DFT results

* trigonal ordered Ga0.5In0.5N (P3m1, no. 156): GW (G0W0 from PBE) calculated bandgap 0.90 eV; vs measured: Ga0.5In0.5N (alloy, wurtzite, P63mc): band gap 1.75 eV (film, 295 K, optical absorption)
* trigonal MgZnSSe (P3m1, no. 156), +1% equibiaxial strain in (0001): HSE06@PBE calculated bandgap 2.57 eV
* half-Heusler ScPdSb (F-43m, no. 216): DFT-PBE calculated bandgap 0.28 eV; vs measured: band gap 0.23 eV
* 2H-copper(I) gallium oxide, -1.5% equibiaxial strain in (0001): HSEsol calculated bandgap 2.24 eV; vs measured: unstrained CuGaO2 (delafossite): optical gap 3.6 eV (direct absorption edge)